compound & space group & case & method & remark & result & experimental value \\
\hline
MoWS4 & P-6m2 & -2% biaxial strain in the (0001) plane & GFN1-xTB (tight binding) & doubtful: it relaxed to a cell whose proportions differ from the given one's by over 8% & ΔE vs. the undeformed cell 9.622 meV/atom; half-trace of the in-plane stress tensor (compression negative) -4.604 GPa & - \\
CaCdAsCl & Pmm2 & at 1 GPa & HSE06@PBE & - & theoretical energy band gap 0.30 eV & - \\
ScInN2 & R-3m & - & PET-MAD-S 1.6+D3(BJ) (machine-learned potential) & - & elastic tensor component C$_{44}$ 95.49 GPa & - \\
Sr2FeI6 & Fm-3m & - & SevenNet-l3i5 (machine-learned potential) & - & formation energy per atom -1.03 eV/atom & - \\
Al$_3$PSb$_2$ & No. 44 & in the Ga$_3$PSb$_2$ lattice & GGA-PBEsol & - & G$_{VRH}$ 33.12 GPa; Hill-averaged Young's modulus 85.67 GPa; Poisson's ratio ν$_H$ in the Hill approximation 0.293; aggregate compressional wave velocity V$_P$ 5.407 km s⁻¹; aggregate shear-wave velocity V$_S$ 2.925 km s⁻¹ & - \\
ordered Hg$_{0.25}$Mg$_{0.75}$S & No. 156 & - & GGA-PBE & - & elastic Debye temperature θ$_D$ 264.6 K & - \\
HfSn3O8 & Cmmm & - & GGA-PBEsol & - & atomic volume 12.3 Å³ per atom & - \\
NbTi5O12 & C2/m & -1.6% biaxial strain in the (001) plane & GGA-PBEsol & doubtful: the average over energy may be far from the value at the Fermi level itself, and can even change the other way & DOS near E$_F$ (about ±0.4 eV) 0.275 states/eV per atom & - \\
smithsonite (ZnCO$_3$) & - & (0001)-plane biaxial strain: +0.8% & MACE-MPA-0 (machine-learned potential) & - & atomic volume 10.0 Å³ per atom & unstrained ZnCO3 (R-3c): volume 9.39 Å³/atom (diffraction) \\
BaFe2P2I2 & Immm & - & GGA-PBEsol & - & net magnetic moment μ 0.34 μB per atom & - \\
ordered AlSe$_{0.5}$S$_{0.5}$ & - & 2D sheet, both in-plane lattice constants changed by +3% & r²SCAN & - & valence band maximum below the vacuum level 6.04 eV & - \\
AsAlO3 & R3m & at 6 GPa & PBEsol+D3(BJ) & - & electron band mass 0.62 m_e & - \\